{"formula": "hexagonal Ti2VC", "sg": "P6_3/mmc, hexagonal", "case": "(11-20)-oriented surface, 5.9 Å thick film", "xc": "DFT (PBEsol)", "E_vac − EF [eV]": 3.25}
{"formula": "anti-K2NiF4-type K4OBr2", "case": "selenium incorporated on the bromine sublattice (SeBr), 1 of 10 replaced", "xc": "r2SCANh", "remark": "doubtful: a hybrid seldom loses a moment, so this one has probably kept a false state from its start", "calculated widest DOS gap near the Fermi level EF [eV]": 2.441, "calculated occupied-unoccupied gap [eV]": 0.000, "M_tot per cell [μB]": 0.000, "maximum local spin moment [μB]": 0.179}
{"formula": "tetragonal BaGa2Ge2", "sg": "I4/mmm, tetragonal", "case": "(100)-oriented surface, 17.8 Å thick film", "xc": "DFT (PBEsol)", "D(E) averaged from about 0.2 eV below to about 0.2 eV above EF [states/eV per atom]": 0.407}
{"formula": "Cs2AgAuCl6", "sg": "I4/mmm", "case": "Br substituting for Cl (next to 1 Au), 1 in 18", "xc": "r2SCAN meta-GGA", "a [angstrom]": 7.312, "unit-cell parameter c [angstrom]": 11.18, "average distance from the dopant site to its nearest neighbor [angstrom]": 2.471, "volumetric strain based on volume per atom [%]": 0.997}
{"formula": "β-indium monoselenide", "case": "cobalt incorporated on the indium sublattice (CoIn), 1 of 16 replaced", "xc": "HSE06+D3", "calculated widest DOS gap near the Fermi level EF [eV]": 0.616, "calculated occupied-unoccupied gap [eV]": 0.319, "M_tot per cell [μB]": 2, "maximum local spin moment [μB]": 2.430, "experimental value": "undoped InSe (P63/mmc): band gap = 1.27 eV (300 K, optical absorption)"}
{"formula": "trigonal CaMg2PBi", "sg": "P3m1, trigonal", "case": "(11-20)-oriented surface, 8.9 Å thick film", "xc": "r2SCAN meta-GGA", "E_vac − E_CBM [eV]": 3.09}
{"formula": "GaAl2N3", "case": "(010) slab, approx. thickness: 14 Å, orientation: {110} (parent cubic basis)", "xc": "r2SCAN meta-GGA", "E_vac − E_CBM [eV]": 3.08}
{"formula": "rhombohedral Zn3CdSTe3", "sg": "R3m, rhombohedral", "xc": "PET-OMat-S (machine-learned potential)", "mean atomic volume [Å^3/atom]": 28.6}
{"formula": "monoclinic Ge2ZrF8", "sg": "C2/m, monoclinic", "xc": "HSE06 hybrid DFT", "remark": "doubtful", "electron effective mass [m₀]": 1.53}
{"formula": "orthorhombic zinc silicon nitride", "sg": "Pna2_1, orthorhombic", "case": "copper incorporated on the zinc sublattice (CuZn), 1 of 8 replaced", "xc": "DFT (PBEsol)", "M_tot per cell [μB]": 1, "maximum local spin moment [μB]": 0.466}
{"formula": "cubic MgIrAgIn", "sg": "F-43m, cubic", "xc": "DFT (PBEsol)", "bulk modulus K [GPa]": 131}
{"formula": "trigonal YPdTl", "sg": "P31m, trigonal", "xc": "r2SCAN meta-GGA", "a [angstrom]": 7.792, "unit-cell parameter c [angstrom]": 3.791}
{"formula": "monoclinic Cu4Hf2Se5S", "sg": "Pm, monoclinic", "xc": "r2SCAN meta-GGA", "remark": "doubtful", "electron effective mass [m₀]": 0.87}
{"formula": "trigonal MgCdZnSe3", "sg": "P3m1, trigonal", "case": "(11-20)-oriented surface, 8.3 Å thick film", "xc": "r2SCAN meta-GGA", "ionization energy [eV]": 6.13}
{"formula": "monoclinic Li2Ga2Se3S", "sg": "C2, monoclinic", "xc": "WC", "remark": "doubtful: it includes the strain energy of another functional's geometry", "excess enthalpy over a mechanical mixture of I-42d LiGaS2 and I-42d LiGaSe2 [meV/atom]": 2.509}
{"formula": "V9W4", "sg": "R-3m", "case": "neutral W vacancy (15-fold site), 52-atom cell", "xc": "r2SCAN+SOC", "D(E) averaged from about 0.4 eV below to about 0.4 eV above EF [states/eV per atom]": 0.875}
{"formula": "SnGe", "sg": "Cm", "xc": "AM05", "remark": "doubtful: it includes the strain energy of another functional's geometry", "E_f [eV/atom]": 0.05}
{"formula": "tetragonal InAl2BN4", "sg": "P-42m, tetragonal", "case": "neutral aluminum vacancy (VAl), 64-atom simulation cell", "xc": "MS-PBEl", "calculated widest DOS gap near the Fermi level EF [eV]": 1.140, "calculated occupied-unoccupied gap [eV]": 0.068}
{"formula": "tetragonal FePt2Zn", "sg": "P4/mmm, tetragonal", "case": "gold incorporated on the iron sublattice (AuFe), 1 of 8 replaced", "xc": "DFT (PBEsol)", "ΔE_sub [eV]": 0.87}
{"formula": "WMoSeTe3", "case": "2D sheet", "xc": "WC", "remark": "doubtful", "ionization energy [eV]": 5.10}
{"formula": "Cu2Al3", "sg": "P-3m1", "xc": "HSE12s", "D(E) averaged from about 0.4 eV below to about 0.4 eV above EF [states/eV per atom]": 0.234}
{"formula": "ZnWF6", "sg": "R-3", "case": "neutral W vacancy, 32-atom cell", "xc": "r2SCAN meta-GGA", "average displacement of first-nearest-neighbor atoms away from the defect site [angstrom]": 0.747, "largest displacement of a host atom [angstrom]": 0.803}
{"formula": "Al2B3As3Sb2", "sg": "C2", "case": "Sn substituting for Al (site 2 of 2), 1 in 10", "xc": "SCAN+rVV10", "remark": "doubtful: it includes the strain energy of another functional's geometry", "ΔE_sub [eV]": 1.93}
{"formula": "LaAgCu", "case": "(110) film, about 8 Å thick (on the ordered crystal's own axes), with Y for the outermost La", "xc": "HISS", "D(E) averaged from about 0.2 eV below to about 0.2 eV above EF [states/eV per atom]": 0.517}
{"formula": "orthorhombic AgHS", "sg": "Aem2, orthorhombic", "xc": "GW (G0W0 from r2SCAN)", "calculated widest DOS gap near the Fermi level EF [eV]": 3.159, "calculated occupied-unoccupied gap [eV]": 3.159}
{"formula": "VAl2Cl8", "sg": "C2/c", "case": "neutral V interstitial, 44-atom cell, from the pure elements", "xc": "rVV10", "remark": "doubtful: the pseudopotential, basis or grid may have caused an error", "formation enthalpy [eV]": 3.01}
{"formula": "Ti5Ta", "sg": "P-62m", "case": "(10-10) surface, 17.4 Å film", "xc": "r2SCAN-L", "calculated band gap Eg [eV]": 0.00}
{"formula": "orthorhombic HfSiC2", "sg": "Pmc2_1, orthorhombic", "case": "(010)-oriented surface, 12.4 Å thick film", "xc": "DFT (PBEsol)", "E_vac − E_CBM [eV]": 3.48}
{"formula": "tetragonal CaNiCN", "sg": "P4/nmm, tetragonal", "case": "(100)-oriented surface, 10.3 Å thick film", "xc": "r2SCAN meta-GGA", "specific surface energy [J/m²]": 1.53}
{"formula": "tetragonal BaTiPN", "sg": "P4/nmm, tetragonal", "xc": "DFT-LDA", "D(E) averaged from about 0.4 eV below to about 0.4 eV above EF [states/eV per atom]": 0.177}
{"formula": "InSbO3", "case": "germanium incorporated on the indium sublattice (GeIn) in a sheet, 1 of 6 replaced", "xc": "DFT (PBEsol)", "E_vac − E_CBM [eV]": 2.99}
{"formula": "BeZnTe2", "case": "(010) slab, thickness ≈ 8 Å, indexed as {11-20} in the underlying hexagonal cell, Se substituted for the outermost Te", "xc": "HSE06 hybrid DFT", "calculated band gap Eg [eV]": 3.19}